Calculated properties

DFT-PBEsol run on NaBiHf2O6 (space group Imm2, #44) finished: ε_∞ (isotropic average) = 5.361, isotropically averaged refractive index n(λ → ∞) = 2.315, min. optical phonon freq. at Γ (imag. as negative) = 17.15 cm-1
DFT-PBEsol run on LaAgO3 (space group Ama2, #40) finished: ε_∞ (isotropic average) = 6.614, isotropically averaged refractive index n(λ → ∞) = 2.572
DFT-PBEsol run on Zn4S3Se (space group P-4m2) (remark: doubtful: two programs disagree under PBEsol) finished: ε_∞ (isotropic average) = 6.414, isotropically averaged refractive index n(λ → ∞) = 2.533, Δn (n_e − n_o) = -0.006
EV93 run on Cs2MgI4 (space group I4/mmm, #139) finished: ε_∞ (isotropic average) = 3.204, isotropically averaged refractive index n(λ → ∞) = 1.790, Δn (n_e − n_o) = -0.032
SOGGA11 run on calcium dioxide (CaO2) (space group C2/c, #15) finished: ε_∞ (isotropic average) = 3.232, isotropically averaged refractive index n(λ → ∞) = 1.798 [lab value: CaO2 (tetragonal, I4/mmm): refractive index 1.895 (at 589 nm)]
DFT-r2SCAN run on Sr2YLuAg2Se6 (space group Cm, #8) (remark: doubtful) finished: ε_∞ (isotropic average) = 6.750, isotropically averaged refractive index n(λ → ∞) = 2.598
DFT-PBEsol run on KRb2BP2 (space group I4/mmm, #139) (remark: doubtful) finished: ε_∞ (isotropic average) = 4.350, isotropically averaged refractive index n(λ → ∞) = 2.086
DFT-PBEsol run on CdZn3Te3Se (space group Pmm2, #25) (remark: doubtful) finished: ε_∞ (isotropic average) = 8.966, isotropically averaged refractive index n(λ → ∞) = 2.994
r2SCAN+D3(BJ) run on red zinc diphosphide finished: ε_∞ (isotropic average) = 9.009, isotropically averaged refractive index n(λ → ∞) = 3.002 [lab value: refractive index 3.115 (single crystal, at 632.8 nm, along c, 293 K)]
r2SCAN+D3(BJ) run on Cd3Zn3S5Se (space group P3m1, #156), in the Mg3Zn3S5Se lattice finished: ε_∞ (isotropic average) = 5.622, isotropically averaged refractive index n(λ → ∞) = 2.371
DFT-r2SCAN run on SrPb3S4 (space group R-3m, #166), +0.5% strain applied along the [1-100] axis (remark: doubtful) finished: ε_∞ (isotropic average) = 9.125, isotropically averaged refractive index n(λ → ∞) = 3.021
r2SCAN+D3(BJ)-ATM run on La3CuSnSe7 (space group P63, #173), (0001) plane strained biaxially by +2.4% finished: ε_∞ (isotropic average) = 7.889, isotropically averaged refractive index n(λ → ∞) = 2.809
DFT-r2SCAN run on Ba3SrH4N4 (space group Imm2) finished: ε_∞ (isotropic average) = 4.229, isotropically averaged refractive index n(λ → ∞) = 2.056
DFT-PBEsol run on Mg2ZnCdPt2O8 (space group Imm2, #44), +1% strain applied along the [010] axis (remark: doubtful) finished: ε_∞ (isotropic average) = 5.410, isotropically averaged refractive index n(λ → ∞) = 2.326
DFT-PBEsol run on Li2PbS3 (space group Imm2, #44), in the Li2SnS3 lattice (remark: doubtful) finished: ε_∞ (isotropic average) = 6.390, isotropically averaged refractive index n(λ → ∞) = 2.528
DFT-r2SCAN run on Na2CuPS4 (space group I-4, #82), in the Ag2CuPS4 lattice finished: ε_∞ (isotropic average) = 4.881, isotropically averaged refractive index n(λ → ∞) = 2.209, Δn (n_e − n_o) = 0.175
DFT-PBEsol run on Ru3As7P5 (space group P1, #1), +3% axial strain along [010] at fixed cross-section (remark: doubtful) finished: ε_∞ (isotropic average) = 21.62, isotropically averaged refractive index n(λ → ∞) = 4.649
DFT (LDA) run on Al4HfTiO10 (space group Amm2) finished: ε_∞ (isotropic average) = 3.893, isotropically averaged refractive index n(λ → ∞) = 1.973
r2SCAN+D3(BJ)-ATM run on Mg2CdZnTe4 (space group Pmm2, #25) finished: ε_∞ (isotropic average) = 6.172, isotropically averaged refractive index n(λ → ∞) = 2.484
DFT-PBEsol run on NaCuC2 (space group P4/mmm), -2% biaxial strain in the (110) plane (remark: doubtful) finished: ε_∞ (isotropic average) = 5.139, isotropically averaged refractive index n(λ → ∞) = 2.267
DFT-PBEsol run on NaLiZnGeSe4 (space group Pc, #7) finished: ε_∞ (isotropic average) = 5.772, isotropically averaged refractive index n(λ → ∞) = 2.402
DFT-PBEsol run on copper aluminium disulphide (CuAlS2) (space group R-3m, #166) finished: ε_∞ (isotropic average) = 7.147, isotropically averaged refractive index n(λ → ∞) = 2.674 [lab value: CuAlS2 (chalcopyrite, I-42d): refractive index 2.4]
r2SCAN+D3(BJ) run on Ca3SnF2 (space group Cmcm, #63) (remark: doubtful) finished: ε_∞ (isotropic average) = 9.033, isotropically averaged refractive index n(λ → ∞) = 3.006
N12 run on Sr2ScBiO6 (space group R-3) finished: ε_∞ (isotropic average) = 4.735, isotropically averaged refractive index n(λ → ∞) = 2.176, Δn (n_e − n_o) = -0.019
DFT-PBEsol run on Sn2SeS3 (space group R-3m, #166), (0001)-plane biaxial strain: +2.4%, cell clamped out of plane (remark: doubtful) finished: ε_∞ (isotropic average) = 7.873, isotropically averaged refractive index n(λ → ∞) = 2.806
DFT-PBEsol run on GaAl2As3 (space group Cmc21) (remark: doubtful) finished: ε_∞ (isotropic average) = 10.53, lattice thermal conductivity (κ_xx + κ_yy + κ_zz)/3 at room temperature = 28.96 W m-1 K-1, average lattice thermal conductivity of the isotopically pure crystal at room temperature = 29.20 W m-1 K-1, isotropically averaged refractive index n(λ → ∞) = 3.246
DFT-PBEsol run on Ba3Sr3As2PBr3 (space group Cm, #8), (010) plane strained biaxially by +3.6% (remark: doubtful) finished: ε_∞ (isotropic average) = 5.855, isotropically averaged refractive index n(λ → ∞) = 2.420
DFT-r2SCAN run on Ag4Zn2Si2Se3S5 (space group P1, #1) finished: ε_∞ (isotropic average) = 6.178, isotropically averaged refractive index n(λ → ∞) = 2.486
DFT-PBEsol run on SrCa3TeS3 (space group Amm2) finished: ε_∞ (isotropic average) = 5.635, isotropically averaged refractive index n(λ → ∞) = 2.374
AM05 run on wolframite-type scandium orthotantalate (space group P2/c, #13), +2% strain applied along the [100] axis finished: ε_∞ (isotropic average) = 5.121, isotropically averaged refractive index n(λ → ∞) = 2.263
AK13 run on CdPbO3 (space group R-3, #148), in the CdSnO3 lattice (remark: doubtful) finished: ε_∞ (isotropic average) = 5.028, isotropically averaged refractive index n(λ → ∞) = 2.242
DFT-r2SCAN run on FrSrF3 (space group Pm-3m) finished: ε_∞ (isotropic average) = 2.280, isotropically averaged refractive index n(λ → ∞) = 1.510, Δn (n_e − n_o) = 0.000